Computed values

Calculations on LiNb3O8 (P21/c) with revPBE+D3 yield a mean atomic volume of 11.4 Å³/atom. In experiments on it, the volume is 11.40 Å³/atom (diffraction). Calculations on hashemite (barium chromate(VI)) with revPBE yield a calculated energy gap of 2.89 eV. Experimentally, it has a band gap of 2.63 eV (powder, UV-visible diffuse reflectance). With r2SCAN meta-GGA, we obtain for BIBO (BiBO) (r2SCAN+rVV10 optimized structure) a clamped-ion dielectric permittivity ε(∞) of 3.45. When BiB3O6 (C2) is measured, the electronic permittivity is 2.9 (monoclinic, single crystal, along b, 300 K, polarized IR reflectivity). Calculations on corundum-type chromic oxide with MS2 (remark: without LO-TO splitting) yield a maximum zone-center phonon frequency (no LO-TO splitting) of 678 1/cm.